Computed values

With r²SCAN, we obtain for Y2SiTe (R-3m) a volume of 27.6 Å³/atom. Calculations on ZnO2 (Pa-3) with HSE yield a volume of 9.7 Å³/atom. Calculations on Ca2CoRu3Si4 (P-4m2) with r²SCAN yield a volume of 16.4 Å³/atom. With r²SCAN+rVV10, we obtain for NdBi2O4Cl (P4/mmm) a volume of 17.2 Å³/atom. Measurements on it find a volume of 17.16 Å³/atom (diffraction). Calculations on Tb5Ru2Te2 (Cmce) with r²SCAN yield a volume of 26.1 Å³/atom. With r²SCAN, we obtain for Sc2RhB6 (Pbam) a volume of 9.5 Å³/atom. Calculations on NaCa2N (R3m) with r²SCAN yield a volume of 26.9 Å³/atom. With r²SCAN, we obtain for SrWN3 (P1) a volume of 14.4 Å³/atom.